Computed values

Task: estimate the HSE06 result for uranyl divanadate in P21/c.
Answer: mean atomic volume 16.9 Å³ per atom
In experiments on it, the volume is 15.70 Å³/atom (diffraction).

Q: What does r2SCAN give for PuIn3 in Pm-3m?
A: The net spin moment is 0.00 μB/atom.

Task: estimate the r²SCAN+rVV10 result for Bi3PtO7 in C2221.
Answer: theoretical VBM–CBM gap 0.00 eV

Q: What does PBEsol give for Zr2VAl3 in R-3m?
A: The modulus of elasticity in shear is 88 GPa and the E-modulus is 214 GPa.

Q: What does r²SCAN+rVV10 give for Ruddlesden–Popper Sr3Ti2O7 in I4/mmm?
A: The mean atomic volume is 12.8 Å³ per atom.
In experiments on it, the volume is 12.92 Å³/atom (diffraction).

Task: estimate the r2SCAN result for β-dicalcium silicate (1 0 0).
Answer: surface formation energy 1.02 J/m^2

Q: What does HSE06 give for Ag2GaBO4 in I-4?
A: The theoretical VBM–CBM gap is 2.07 eV.

Task: estimate the r2SCAN result for Y2In3 (2 2 1) in P4/mbm.
Answer: surface formation energy 1.00 J/m^2

Task: estimate the r2SCAN result for Hf3AlN (0 1 0) in Cmcm.
Answer: surface formation energy 2.26 J/m^2

Task: estimate the r2SCAN result for Zn2Ga2O5 in Pbca.
Answer: formation enthalpy -1.75 eV per atom

Q: What does r²SCAN+rVV10 give for Nb5Mo in P4/mmm?
A: The bulk modulus B is 192 GPa.

Q: What does r²SCAN0 give for CuSi23O48 in P1?
A: The mean atomic volume is 23.4 Å³ per atom.